Calculated properties

According to SevenNet-l3i5 (machine-learned potential), Ir3Pb7 (Im-3m) (remark: without LO-TO splitting) has a maximum zone-center phonon frequency (no LO-TO splitting) of 116 cm^-1.

At the rVV10 level, C19H15NO6S4 (P-1) (remark: without LO-TO splitting) shows a maximum zone-center phonon frequency (no LO-TO splitting) of 3122 cm^-1.

At the rev-vdW-DF2 level, antimony pentachloride (#194) shows a conduction-band effective mass of 0.41 m_e.

According to mBEEF, SeTe5Ti3 (#156) ([1-100], [11-20] shear strain component = +3%) has a density of states N(E) averaged over approximately EF ± 0.2 eV of 0.403 states/eV per atom.

At the WC level, AlCuPtSc (#216) shows a density of states N(E) averaged over approximately EF ± 0.2 eV of 0.484 states/eV per atom and a mean magnitude of the group velocity on the Fermi surface of 5.530 10⁵ m/s.

According to PBEsol, MnCo2Pt8 (C2/m) has a unit-cell edge length a of 13.82 angstrom, a length of lattice vector b of 3.840 angstrom, a unit cell dimension c of 6.080 angstrom, a theoretical density of 18.52 g/cm^3, an average nearest-neighbor distance of 2.647 angstrom and a lattice parameter β (conventional cell) of 105.6 deg.

According to PBEsol+SOC, SiSrZn (#187) (using the LaZnSi cell parameters) has a density of states N(E) averaged over approximately EF ± 0.2 eV of 0.409 states/eV per atom.

At the r2SCAN level, CdMgSi2Sr (#131) shows a density of states N(E) averaged over approximately EF ± 0.2 eV of 0.309 states/eV per atom, a modulus of rigidity (Hill average) of 37.21 GPa, a VRH Young's modulus of 92.10 GPa, an elastic stiffness constant C11 of 119.2 GPa, an elastic stiffness constant C12 of 15.78 GPa and an elastic stiffness constant C13 of 37.68 GPa.

According to MACE-MPA-0 (machine-learned potential), ordered CaMgSi0.5Ge0.5 (#26) has a volume of 23 Å3/atom.

At the PBEsol+SOC level, UFe2Si2 (I4/mmm) (+0.75% biaxial strain in the (001) plane) (remark: doubtful: the run may have ended in a false, metastable or unconverged electronic or spin state) shows a net magnetic moment μ of 0.0 Bohr magnetons per atom.

According to RPA@r²SCAN, MgHgO2 (Pmmn) has a formation enthalpy of -1.6 eV per atom.

At the HSE06 level, GePt3Y (#99) shows a calculated bandgap energy of 0.0 eV.

At the PBEsol level, Co2HfNiO6 (#146) (+2.4% equibiaxial strain in (0001), other strain components zero) shows a conduction-band effective mass of 2.44 m_e.

According to r2SCAN, HfS3Se3Zr2 (#146) (uniaxial [11-20] strain of -1.5%) has a calculated bandgap energy of 0.8 eV.

According to PBEsol, GaRuU (#189) (uniaxial [0001] strain of +2.25%) has a density of states N(E) averaged over approximately EF ± 0.2 eV of 1.760 states/eV per atom, a spin polarization near EF of 51.35 %, a highest spin magnetic moment among all atomic sites of 1.324 μB, an E(ε) − E(0) of 2.689 meV/atom and a uniaxial stress (tension positive) of 2.513 GPa.

According to GW (G0W0@PBEsol), cubic hafnium(IV) nitride has a calculated bandgap energy of 1.7 eV. In experiments on it, the band gap is 1.8 eV (at an unstated temperature, by x-ray absorption and emission).

At the r2SCAN level, layered hexagonal MgMoN2 (uniaxial [11-20] strain of -0.5%) shows a conduction-band effective mass of 0.61 m_e.

At the GAM level, Ru8Sn (#139) shows a density of states N(E) averaged over approximately EF ± 0.2 eV of 0.913 states/eV per atom.

At the HSE06 level, Al4B3P7 (Imm2) (on the lattice of Al4B3As7) shows a calculated smallest direct gap of 1.869 eV.

At the PET-MAD-S 1.6 (machine-learned potential) level, CaK2I4 (C2/m) shows a volume of 42 Å3/atom.

According to HLE16, delafossite silver aluminum oxide (#166) (uniaxial [11-20] strain of +0.75%) has a threshold energy for strong absorption (10 per micrometer) of 3.744 eV, a reflectance R at λ = 589 nm of 12.41 %, a refractive index at 589 nm of 2.088, a 589 nm extinction coefficient of 0.000, a refractive index at 193 nm of 1.231 and a 193 nm extinction coefficient of 1.024.

According to PBEsol, Al6CrHf (#123) has a min. optical phonon freq. at Γ (imag. as negative) of 132.8 cm^-1.

According to EAM (force field), Mo5Ta2 (#166) (under biaxial strain of -2% in the (10-10) plane) has a volume of 16 Å3/atom.

According to MS1, CNb3Si (#63) (remark: doubtful: it includes the strain energy of another functional's geometry) has a formation enthalpy of -0.6 eV per atom.